## 4H-ZnS
DFT-PBEsol results
mean atomic volume: 19.2 Å³/atom
measured: volume 19.81 Å³/atom (4-layer polytype, diffraction)

## monoclinic PdSe5 (C2/m)
DFT-r2SCAN results
remark: doubtful: it relaxed to a cell whose proportions differ from the given one's by over 8%
mean atomic volume: 23.9 Å³/atom

## cubic FePtPdCu (F-43m)
r2SCAN+rVV10 results
mean atomic volume: 13.4 Å³/atom

## monoclinic C5H13Cl3N2Zn (P21), at p = 6 GPa
rVV10 results
mean atomic volume: 8.8 Å³/atom
measured: C5H13Cl3N2Zn (P21) at ambient pressure: volume 11.21 Å³/atom (293 K, diffraction)

## triclinic Pt4SeS5Te2 (P1)
r2SCAN+D3(BJ) results
mean atomic volume: 20.2 Å³/atom

## monoclinic Ni4In2SnSb (Pm)
DFT-r2SCAN results
mean atomic volume: 16.1 Å³/atom

## monoclinic Ba3Al2In4 (C2/m), at p = 1.5 GPa
DFT-HSE06 results
mean atomic volume: 31.1 Å³/atom

## Sn8S4SeTe3 (C2/m), -2% uniaxial strain along [001]
MACE-MPA-0 (machine-learned potential) results
mean atomic volume: 28.1 Å³/atom

## rhombohedral Co3Ge2 (R-3m)
DFT-PBEsol results
mean atomic volume: 12.4 Å³/atom

## CuNi2Se4 (C2/m)
MACE-MPA-0 (machine-learned potential) results
mean atomic volume: 17.8 Å³/atom

## tetragonal Sr2GaO3Br (P4/nmm), at p = 9 GPa
PET-OMat-S (machine-learned potential) results
mean atomic volume: 15.3 Å³/atom

## trigonal La3In2Ga (P-3m1)
MACE-MPA-0 (machine-learned potential) results
mean atomic volume: 29.6 Å³/atom

## monoclinic TiPtGe (P21/m)
DFT-PBEsol results
mean atomic volume: 15.2 Å³/atom

## NaCl-type LaN, at p = 9 GPa
DFT-r2SCAN results
remark: doubtful: the k-mesh, or the interpolation on it, may be too coarse
mean atomic volume: 17.5 Å³/atom
measured: LaN (Fm-3m) at ambient pressure: volume 18.30 Å³/atom (diffraction)

## rhombohedral YAlB2O6 (R-3)
WC results
mean atomic volume: 9.7 Å³/atom

## rhombohedral InGa3P2As2 (R3m)
DFT-r2SCAN results
mean atomic volume: 22.8 Å³/atom

## cubic Rb2ZrBr6 (Fm-3m)
DFT-PBEsol results
mean atomic volume: 33.2 Å³/atom

## YCoMn (Pmma)
DFT-PBEsol results
mean atomic volume: 16.8 Å³/atom

## triclinic C14H4Br6N4 (P-1)
r2SCAN+D3(BJ) results
mean atomic volume: 15.1 Å³/atom

## monoclinic Mo3VS7Te (Pm)
r2SCAN+D3(BJ) results
mean atomic volume: 18.5 Å³/atom

## tetragonal SrCaTi2O6 (P4/mmm)
DFT-PBEsol results
mean atomic volume: 11.6 Å³/atom

## monoclinic LiAlSiGeO6 (P2), -0.5% biaxial strain parallel to (010)
DFT-r2SCAN results
mean atomic volume: 13.8 Å³/atom

## tetragonal Co3Pt5 (P4/mmm)
DFT-r2SCAN results
mean atomic volume: 13.9 Å³/atom

## orthorhombic TiNbGe2Si2 (F222)
vdW-DF3-opt2 results
mean atomic volume: 15.2 Å³/atom